{"formula": "ordered Sn0.5Ge0.5Se2", "case": "2D slab", "xc": "DFT (PBEsol)", "ΔEf [eV/atom]": -0.2}
{"formula": "LaAuSb2", "sg": "P4/nmm", "case": "(100) surface, 4.4 Å film", "experimental value": "bulk LaAuSb2 (P4/nmm): band gap 0 eV (a metal, no gap)", "xc": "DFT-LDA", "calculated energy gap [eV]": 0.0}
{"formula": "BiAsO4", "sg": "I41/a", "case": "(001) surface, 11.9 Å film", "xc": "HSE06@PBE", "electron affinity [eV]": 4.5}
{"formula": "TlPb", "sg": "R-3m", "case": "gallium replacing thallium, doped with 6.25% gallium", "xc": "DFT-LDA", "lattice parameter a [Å]": 3.401, "c-axis lattice parameter [Å]": 16.74, "average distance from the dopant site to its 12 nearest neighbors [Å]": 3.353, "volume change per atom [%]": -0.927}
{"formula": "ordered Ge0.5Si0.5O2", "sg": "P21/c", "case": "(010)-oriented surface, 4.4-Å-thick slab", "xc": "PBE0+D3(BJ)", "calculated Eg (direct) [eV]": 5.585}
{"formula": "Si3Ge2Sn", "sg": "P3m1", "xc": "DFT (PBE)", "calculated energy gap [eV]": 0.0}
{"formula": "Ti2C", "sg": "Fd-3m", "case": "neutral Ti vacancy, 24-atom cell", "xc": "DFT (PBE)", "average displacement of first-nearest-neighbor atoms away from the defect site [Å]": 0.068, "largest displacement magnitude among host-lattice atoms [Å]": 0.069}
{"formula": "HfO2", "sg": "P42/nmc", "case": "La substituting for Hf, under +0.5% of biaxial strain in the (001) plane, 1 in 8", "xc": "DFT (PBEsol)", "substitution energy E_sub [eV]": 3.3}
{"formula": "Mn3Si", "sg": "Fm-3m", "experimental value": "a = 5.722 Å (BiF3 type, superstructure cell)", "xc": "DFT (PBEsol)", "remark": "doubtful", "lattice parameter a [Å]": 5.566}
{"formula": "ordered PbS0.5Se0.5", "sg": "P4mm", "case": "(110)-oriented surface, 18.4-Å-thick slab", "xc": "DFT-LDA", "ionization potential (IP) [eV]": 4.5}
{"formula": "LiSbSn2O6", "sg": "R3", "case": "neutral lithium antisite on the tin site (site 1 of 2), 30-site supercell", "xc": "HSE06 hybrid DFT", "remark": "doubtful", "total spin moment ms of the cell [μB]": 0.500, "max. atomic spin moment ms [μB]": 0.148}
{"formula": "ZrTi2N3", "sg": "P-3m1", "case": "niobium replacing zirconium, 1/4 substitution", "xc": "PET-OMAD-S (machine-learned potential)", "substitution energy E_sub [eV]": 1.3}
{"formula": "SrAgSF", "sg": "P4/nmm", "case": "(100)-oriented surface, 4.0-Å-thick slab", "xc": "PET-OMat-S (machine-learned potential)", "E_surf [J m-2]": 0.5}
{"formula": "TaW2MoN4", "sg": "P-3m1", "case": "Nb substituting for Ta, 1 in 4", "xc": "r2SCAN+rVV10", "remark": "doubtful: it includes the strain energy of another functional's geometry", "substitution energy E_sub [eV]": 0.0}
{"formula": "NbWMo2", "sg": "Cmmm", "case": "(010)-oriented surface, 6.7-Å-thick slab", "xc": "DFT (PBE)", "remark": "doubtful: it includes the strain energy of another functional's geometry", "E_surf [J m-2]": 2.9}
{"formula": "TaVO5", "sg": "P21/m", "case": "(010) surface, 5.6 Å film", "xc": "rSCAN", "ionization potential (IP) [eV]": 7.3}